{"formula": "enargite-type Cu3PS4", "xc": "revTPSS", "atomic volume [Å3/atom]": 17.1, "experiment": "volume = 17.52 Å³/atom (diffraction)"}
{"formula": "cubic Rh2Y", "sg": "No. 227", "xc": "rev-vdW-DF2", "atomic volume [Å3/atom]": 17.6, "experiment": "volume = 17.29 Å³/atom (diffraction)"}
{"formula": "A15 Nb3Ge", "sg": "No. 223", "xc": "HSEsol", "atomic volume [Å3/atom]": 16.5, "experiment": "volume = 17.25 Å³/atom (diffraction)"}
{"formula": "Fe3C-type Pd3Si", "xc": "revTPSS", "atomic volume [Å3/atom]": 14.2}
{"formula": "L21 SnVFe2", "xc": "DFT (r2SCAN)", "atomic volume [Å3/atom]": 13.8, "experiment": "volume = 13.23 Å³/atom (diffraction)"}
{"formula": "gamma-CuI", "sg": "No. 216", "xc": "vdW-DF2", "atomic volume [Å3/atom]": 31.4, "experiment": "volume = 29.08 Å³/atom (diffraction)"}
{"formula": "tetragonal RuO2", "sg": "No. 136", "xc": "DFT (PBE)", "atomic volume [Å3/atom]": 10.6, "experiment": "volume = 10.45 Å³/atom (diffraction)"}
{"formula": "niter (KNO3)", "xc": "r2SCAN0", "atomic volume [Å3/atom]": 15.5, "experiment": "volume = 15.96 Å³/atom (298 K, diffraction)"}
{"formula": "cubic GaMnFe2", "sg": "No. 225", "xc": "DFT (r2SCAN)", "atomic volume [Å3/atom]": 12.8}
{"formula": "B2 RhGd", "xc": "vdW-DF2", "atomic volume [Å3/atom]": 22.5, "experiment": "volume = 20.27 Å³/atom (diffraction)"}
{"formula": "spinel Cr2CdO4", "sg": "No. 227", "xc": "DFT (LDA)", "atomic volume [Å3/atom]": 10.8, "experiment": "volume = 11.34 Å³/atom (diffraction)"}
{"formula": "α-MnAs", "xc": "MS2", "atomic volume [Å3/atom]": 16.1, "experiment": "MnAs (Pnma): volume = 16.73 Å³/atom (diffraction)"}
{"formula": "defect chalcopyrite In2CdTe4", "sg": "No. 82", "xc": "RPBE", "atomic volume [Å3/atom]": 39.8, "experiment": "volume = 34.10 Å³/atom (diffraction)"}
{"formula": "monoclinic Nb2Cs3AsSe11", "sg": "No. 9", "xc": "vdW-DF-cx", "atomic volume [Å3/atom]": 30.5, "experiment": "volume = 31.08 Å³/atom (diffraction)"}
{"formula": "tetragonal CuBaTeF", "sg": "No. 129", "xc": "SCAN", "atomic volume [Å3/atom]": 22.7}
{"formula": "HfPtSn", "sg": "F-43m", "xc": "MACE-MPA-0 (a learned potential that was trained on PBE), at its own relaxed structure and not DFT's", "atomic volume [Å3/atom]": 21.6, "experiment": "volume = 20.94 Å³/atom (diffraction)"}